zinc-blende GaP (No. 216) / GFN1-xTB (tight binding) / mean atomic volume 22.5 Å³/atom [measured: volume 20.24 Å³/atom (diffraction)]
Y2In2GaN5 (No. 166) / r2SCANh / mean atomic volume 12.6 Å³/atom
ordered In0.5Ga0.375Al0.125As (No. 115) / DFT-r2SCAN / mean atomic volume 25.5 Å³/atom
TiCl4 (I-42m) / HSE06+D3 / mean atomic volume 32.5 Å³/atom [measured: TiCl4 (P21/c): volume 29.62 Å³/atom (150 K, diffraction)]
B20 NiSi (No. 198) / DFT-HSE06 / mean atomic volume 11.1 Å³/atom [measured: NiSi (Pnma): volume 12.10 Å³/atom (diffraction)]
NaPt2Se3 (R-3m) / Hartree-Fock (remark: doubtful: it relaxed to a cell whose proportions differ from the given one's by over 8%) / mean atomic volume 25.3 Å³/atom
Ba2SiO4 (No. 139) / DFT-PBEsol / mean atomic volume 13.8 Å³/atom [measured: Ba2SiO4 (Pnma): volume 15.84 Å³/atom (diffraction)]
Ti2TaS5Se (P3m1), at 1.5 GPa / rVV10 / mean atomic volume 19.4 Å³/atom